{"formula": "ordered AlTeBr0.5I0.5", "sg": "Cm", "xc": "rVV10", "calculated smallest direct gap [eV]": 1.616}
{"formula": "tin oxide Sn2O3", "sg": "C2/m", "xc": "M08-HX", "calculated smallest direct gap [eV]": 5.403}
{"formula": "Sr3GeO5", "sg": "P-43m", "case": "under 10 GPa pressure", "xc": "DFT-PBEsol", "calculated smallest direct gap [eV]": 2.495}
{"formula": "Lu4Cu4O4SSe3", "sg": "P4mm", "xc": "hybrid DFT (HSE06)", "calculated smallest direct gap [eV]": 2.450}
{"formula": "ordered BeAs0.5P3.5", "sg": "P1", "xc": "DFT (r2SCAN)", "calculated smallest direct gap [eV]": 0.554}
{"formula": "ordered Mg0.5Zn0.5S0.25Te0.75", "sg": "Pmm2", "case": "[100] axis strained uniaxially by +2%", "xc": "DFT (r2SCAN)", "calculated smallest direct gap [eV]": 1.736}
{"formula": "cesium lithium bismuth bromide CsLi2BiBr6", "sg": "R-3", "xc": "hybrid DFT (HSE06)", "calculated smallest direct gap [eV]": 4.308}
{"formula": "gallium aluminum nitride GaAl2N3", "sg": "Cmc21", "case": "with the lattice vectors of InAl2N3", "xc": "evGW0@r2SCAN", "calculated smallest direct gap [eV]": 4.408, "expt.": "GaAl2N3 (alloy, P63mc): band gap = 4.87 eV (film, optical transmittance and reflectance)"}